Experiment gives Nb3Sn (Pm-3n) a volume of 18.33 Å³/atom (diffraction).
Task: estimate the DFT (LDA) result for cubic Nb3Sn.
Answer: volume 17.7 Å³/atom

Task: estimate the DFT (PBEsol) result for Mg3SeTe2 [Immm, #71].
Answer: volume 23.9 Å³/atom

Task: estimate the MACE-MPA-0 (machine-learned potential) result for Rb4PtPdC4 [P-3m1, #164].
Answer: volume 25.8 Å³/atom

Q: What does TPSS give for InAl5N6 [Pm, #6]?
A: The volume is 11.3 Å³/atom.

Task: estimate the DFT (LDA) result for Cd4SeS3 [P-43m, #215].
Answer: volume 25.2 Å³/atom

Q: What does DFT (PBEsol) give for SiGe5N8 [Pm, #6]?
A: The volume is 12.0 Å³/atom.

Q: What does MACE-MPA-0+D3(BJ) (machine-learned potential) give for BaAl2B2O7 [R32]?
A: The volume is 15.1 Å³/atom.

Task: estimate the DFT (PBEsol) result for Sr3HfTaNbO9 [Amm2, #38].
Answer: volume 13.2 Å³/atom